DFT results

Compound & Symmetry & System & Theory & Remark & Result & experiment \\
\hline
Mg₂In₂SeS₄ & P3̄m1 & - & r²SCAN+rVV10 & - & r2SCAN Boltzmann-transport lattice thermal conductivity κl along the best-conducting direction at 300 K 9.03 W/(m·K) & - \\
NaTaO₃ & C2/m & - & r²SCAN+U & - & heat of formation -2.93 eV per atom & NaTaO3 (orthorhombic perovskite, Pnma): formation enthalpy -1378 kJ/mol (powder, 298 K, oxide melt solution calorimetry with thermochemical cycle) \\
Rh₂In₅ & P6₃/mmc & - & rev-vdW-DF2 & - & crystal density 9.26 g/cm³; E_hull (compound itself excluded from the hull) 54 meV/atom; density of states at the Fermi level 0.17 per eV per atom & - \\
KNa8Tl4 & I4/mmm & - & r²SCAN & - & rigidity modulus 7 GPa; elastic modulus 19 GPa & - \\
Sb₁₀S₃ & R3̄m & - & r²SCAN+D4 & - & calculated bandgap energy 0.00 eV & - \\
BaGe₃O₄ & P6̄2c & temperature: 300 & Boltzmann equation in the hybrid HSE06 & - & orientationally averaged κph at T = 300 K from the BTE with HSE06 force constants 5.74 W/(m·K); lattice contribution to the thermal conductivity at 300 K, minimized over direction (Boltzmann equation, HSE06 hybrid functional) 2.44 W/(m·K); ratio of largest to smallest principal lattice thermal conductivity at 300 K from the phonon Boltzmann equation at the HSE06 level 5.06; average phonon broadening relative to mode frequency at 300 K from the BTE with the HSE06 hybrid functional 2.57 %; relative coherence contribution to the lattice thermal conductivity at 300 K (BTE, HSE06) 4.81 % & - \\
Al₂SnO₄ & Ama2 & gap: HSE06, wavelength: 589, thickness: 500 & r²SCAN with independent particles and HSE06's gap & - & spread of the absorption onset energy E_onset between polarisations 0.17 eV; α(589 nm) 0.00 per μm; maximum theoretical power conversion efficiency (PCE) of a solar absorber layer 500 nm thick 0.0 %; high-frequency dielectric constant ε∞ in the independent-particle approximation 3.41; constringence 25.7 & - \\
SnIrSe & P21/c & wavelength: 850, thickness: 800, diameter: 10, bias: 2.8, gap: HSE06, bands: hse06, shift: 0.19 & AMSET (on HSE06's bands) & with an input set by hand & electron mobility in the photodiode 16.1 cm²/Vs; μh (photodiode) 262.7 cm²/Vs & - \\
RbLuMgS3 & Cmcm & (010) surface & r²SCAN & - & specific surface energy 0.26 J m⁻² & - \\
Ag₂SO₃ & P2₁/c & - & DD-r²SCANH with spin-orbit coupling & - & calculated bandgap energy 4.35 eV & optical gap 3.31 eV (powder, UV-vis diffuse reflectance) \\
Li3TaO4 & P2/c & - & HSE06 & - & HSE06 BTE lattice thermal conductivity κL in the best-conducting direction at 300 K 3.15 W/(m·K) & - \\
NaCuO & I4/mmm & - & r²SCAN+U+rVV10 & - & bulk modulus B0 55 GPa & - \\
(221)-oriented Sc₄MgIn₃ surface & Pmma & - & r²SCAN+rVV10 & - & E_vac − EF 3.91 eV & - \\
Sb₃Te₂S₈ & C2/m & - & r²SCAN+rVV10 & - & heat of formation -0.06 eV per atom & - \\
Li8Mg & I4/mmm & - & r²SCAN & - & rigidity modulus 6 GPa; elastic modulus 16 GPa & - \\
Ti₂AlC MAX phase & - & - & r²SCAN & - & rigidity modulus 123 GPa; elastic modulus 289 GPa & shear modulus 118 GPa (polycrystal, ultrasonic speeds of sound), Young's modulus 278 GPa (polycrystal, resonant ultrasound spectroscopy) \\
PbLa₂Te₄ & I4̄2d & - & r²SCAN's bands fitted to HSE06's (with spin-orbit coupling) & - & band gap used in the calculation (HSE06 with spin-orbit coupling) 1.29 eV & - \\
K₂TeS₂ & Cmc2₁ & - & DD-RSH-CAM with spin-orbit coupling & - & calculated DD-RSH-CAM direct–fundamental gap difference Eg,dir − Eg 0.11 eV & - \\
As₁₆S₁₇ & P1 & - & r²SCAN+rVV10 & - & rigidity modulus 3 GPa; elastic modulus 9 GPa & - \\
(111)-oriented Li₂SrBi₂ surface & P4/nmm & - & r²SCAN+rVV10 & - & E_vac − EF 3.61 eV & - \\
D022 NbAl₃ & I4/mmm & - & r²SCAN, at 300 K with vibrations & - & phonon-corrected volume V at 300 K from the r2SCAN meta-GGA 15.92 Å³ per atom & - \\
CuBeGaSe₃ & Cc & - & a fit to the RPA's screening (on r²SCAN's bands) & - & inverse screening length 1.24 Å⁻¹ & - \\
3R-AgCoO₂ & - & spin-restricted & r²SCAN & - & rigidity modulus 58.8 GPa; elastic modulus 160 GPa & - \\
MgSb2Te4 & R-3m & - & HSE06 & - & calculated minimum direct band gap 0.95 eV; calculated band gap with SOC 0.67 eV & - \\
Hf₂PdSb₃ & P4̄m2 & - & PBEsol & - & crystal density 10.67 g/cm³; E_hull (compound itself excluded from the hull) 69 meV/atom; density of states at the Fermi level 0.50 per eV per atom & - \\
Fe & Im3̄m & spin-restricted & r²SCAN & - & volume 10.1 Å³ per atom & Fe (Im-3m): volume 11.78 Å³/atom (298 K, diffraction) \\
HfGeTe₃ & Pnma & - & Boltzmann equation in r²SCAN+rVV10 & - & off-diagonal fraction κOD/κL at 300 K (BTE, r2SCAN) 5.15 %; r2SCAN Boltzmann-transport lattice thermal conductivity anisotropy (highest/lowest direction) at 300 K 8.41; 300 K lattice thermal conductivity (LTC) in the lowest-κ direction from r2SCAN Boltzmann transport calculations 0.43 W/(m·K); average phonon linewidth-to-frequency ratio at 300 K from the Boltzmann transport equation with r2SCAN 2.24 %; Tr(κL)/3 at 300 K from DFT (r2SCAN) and the Boltzmann transport equation 1.50 W/(m·K) & - \\
La₂SiP & Cmcm & - & Boltzmann equation in r²SCAN & without scattering by electrons; metallic, and in good metals electrons carry most of the heat; the lattice part leaves out scattering by electrons, so may be too high & r2SCAN Boltzmann-transport lattice thermal conductivity anisotropy (highest/lowest direction) at 600 K 2.92; 600 K lattice thermal conductivity (LTC) in the lowest-κ direction from r2SCAN Boltzmann transport calculations 1.93 W/(m·K); average lattice thermal conductivity at 600 K (r2SCAN) 4.26 W/(m·K) & - \\
Sr2Sb2O7 & Imma & - & r²SCAN+U & - & net spin moment 0.00 μB per atom & - \\
Hf₃SnO₈ & P2 & - & HSE06 & - & heat of formation -3.12 eV per atom & - \\
CaNb₂O(P₄O₁₃)(P₂O₇) & C2/m & - & r²SCAN & - & calculated minimum direct band gap 1.59 eV & - \\
(203)-oriented KAlSb₄ surface & Pnma & - & r²SCAN & may be polar & specific surface energy 0.48 J m⁻² & - \\